We ran r2SCAN meta-GGA on MgAg5 in F-43m and found that its formation energy is 0.0 eV per atom. When Zr3AgAl3Si2 in P-62m is calculated with DFT (PBEsol), the bulk elastic modulus is 132 GPa. We ran MS1 on Al8 N1 P7 in P-4m2 (at 1.5 GPa) and found that its volume per atom is 19 A^3/atom. When TiMoCu in P4/nmm is calculated with r2SCAN meta-GGA, the DOS within ~0.2 eV of EF is 0.491 states/eV per atom, the ħω_p (directional average) is 4.609 eV, the intraband plasma frequency ωp (E ∥ ab) is 4.976 eV, the c-axis Drude plasma frequency is 3.768 eV, the direction-averaged ρλ is 11.58 10⁻¹⁶ Ω m² and the ρ0λ within the basal plane is 10.04 10⁻¹⁶ Ω m². We ran DFT (PBEsol) on ordered HgSe0.4Te0.6 in R3m and found that its bulk elastic modulus is 45 GPa. We ran DFT (PBEsol) on As1 Be1 K2 P1 Rb2 in R3m (ε_[11-20] = -2%, uniaxial) and found that its elastic strain energy is 1.084 meV per atom and its uniaxial stress (tension positive) is -0.509 GPa. When Ba1 F6 Zr1 in Fm-3m is calculated with DFT (PBEsol), the bulk elastic modulus is 44 GPa. We ran r2SCAN meta-GGA on Mg2 N3 Ta1 in C2/m and found that its calculated E_gap is 1.5 eV. We ran HSE06 hybrid DFT on Co1 Cu2 Ni3 in P3m1 (remark: doubtful) and found that its volume per atom is 12 A^3/atom. We ran optB88-vdW on Ca1 Ir1 La2 in R-3m (remark: doubtful: it includes the strain energy of another functional's geometry) and found that its formation energy is -0.5 eV per atom. We ran HSE06 hybrid DFT on 3R-LaCuO2 and found that its volume per atom is 18 A^3/atom. As measured, it has a volume of 18.10 Å³/atom (diffraction). We ran DFT (PBEsol) on A15 W ((001) biaxial strain, ε = -0.75%) and found that its DOS within ~0.2 eV of EF is 0.309 states/eV per atom, its elastic strain energy is 4.118 meV per atom and its direction-averaged in-plane stress σip (positive for tension) is -5.582 GPa. We ran CAM-B3LYP on Br2 O2 Pb2 Sr1 in C2/m and found that its calculated E_gap is 6.2 eV. We ran r2SCAN meta-GGA on ordered Na0.5Li0.5ScTe2 in I-4 and found that its calculated E_gap is 2.2 eV. We ran r2SCAN+D4 on Al1 Ba1 In1 Te4 in P4/nbm and found that its relative permittivity εr (electronic contribution, averaged over directions) is 6.760 and its orientationally averaged refractive index in the long-wavelength limit is 2.600. We ran MACE-MPA-0 (machine-learned potential) on Eu2 Ge6 Pd1 Pt1 in Amm2 and found that its volume per atom is 21 A^3/atom.